Calculated properties

Calculations on trigonal Hf2Ru (P-3m1) with r²SCAN yield a lattice constant a of 4.726 Å, a cell parameter along the c axis of 5.664 Å, a crystal density of 13.89 g/cm^3 and an avg. NN distance rNN of 2.788 Å.
With HSE06, we obtain for orthorhombic BaSnSSe (Pmm2) a calculated Eg of 0.76 eV.
Calculations on rhombohedral Ag2TlPBr6 (R-3) with optPBE-vdW (remark: without LO-TO splitting) yield a highest optical phonon frequency at Γ of 215 cm⁻¹.
With WC, we obtain for tetragonal KLiMgTe2 (I-4m2) a formation energy per atom of -1.01 eV per atom.
Calculations on trigonal InGa4AlSb6 (P3m1) (-4.5% axial strain along [11-20] at fixed cross-section) with HSEsol yield a calculated Eg of 0.36 eV.
With RPA@r2SCAN, we obtain for NaAlS2 (R3m) a formation energy per atom of -1.53 eV per atom.
With r²SCAN, we obtain for tetragonal HfSc3Pd2Au6 (I4mm) a formation energy per atom of -0.85 eV per atom.
With OFR2, we obtain for cubic CrFeCoGe (F-43m) (remark: doubtful) a net magnetization of 0.74 μ_B/atom. Experimentally, it has a saturation moment per atom of 0.7625 μB (polycrystal, 1.8 K, VSM).
With HSE06, we obtain for CoAlSi (P21/m) a lowest optical phonon frequency at Γ (imaginary shown as negative) of 187.7 cm⁻¹.
Calculations on 1T-HfSe2 (P-3m1) (+1.6% uniaxial strain along [1-100]) with rVV10 yield a lowest optical phonon frequency at Γ (imaginary shown as negative) of 81.28 cm⁻¹.
With PBEsol, we obtain for tetragonal Sc3FeRh2 (P4/mmm) a mean atomic volume of 15.6 Å^3/atom.
With LDA, we obtain for MnAl2 (P4/mmm) (on the lattice of MnGa2) a lowest optical phonon frequency at Γ (imaginary shown as negative) of 216.8 cm⁻¹.
With HSE06, we obtain for tetragonal Li3BiS4 (I-42m) a calculated Eg^dir of 2.188 eV and a harmonic average of the effective mass of holes over crystal directions of 0.669 m0.
Calculations on monoclinic AlGa2P2Sb (Cm) (+2% (100) biaxial strain) with LDA yield a calculated Eg^dir of 0.867 eV.
With PBEsol, we obtain for tetragonal Ta7Pt (I4/mmm) (-0.5% uniaxial deformation along [100]) a density of states within about 0.2 eV of the Fermi energy of 0.677 states/eV per atom, an elastic strain energy of 0.337 meV/atom and a uniaxial normal stress (compression negative) of -1.178 GPa.
With PBEsol, we obtain for MgAlB4 (Immm) a mean atomic volume of 8.8 Å^3/atom.
With HISS, we obtain for orthorhombic Fr3CsPt2H4 (Amm2) (+3% (100) biaxial strain) a mean atomic volume of 28.9 Å^3/atom.
Calculations on tetragonal Mg2SSe (P-4m2) (-2.4% uniaxial deformation along [001]) with DD-PBE0 yield a calculated Eg^dir of 4.400 eV.
With rMS-RPBEl, we obtain for Sr2AgAs (R-3m) a calculated Eg^dir of 0.763 eV.
With PBEsol, we obtain for YPtAuAg (I-4m2) a Debye temperature ΘD from the average sound velocity of 230.9 K.
With HSE06, we obtain for triclinic AlIn3N2PAs (P1) (remark: without LO-TO splitting) a highest optical phonon frequency at Γ of 650 cm⁻¹.
Calculations on orthorhombic Ca2CuNiIn4 (Amm2) with MACE-MPA-0 (machine-learned potential) (remark: without LO-TO splitting) yield a highest optical phonon frequency at Γ of 166 cm⁻¹.
Calculations on tetragonal BaScGaTe4 (P-42m) (at the lattice parameters of BaAlGaTe4) with r²SCAN yield a lowest optical phonon frequency at Γ (imaginary shown as negative) of 25.76 cm⁻¹, an average high-frequency dielectric constant of 6.864, a directionally averaged long-wavelength refractive index of 2.620 and a double refraction (ne − no) of 0.268.
With r²SCAN, we obtain for Ga2AlB2N5 (Cm) a formation energy per atom of -0.84 eV per atom.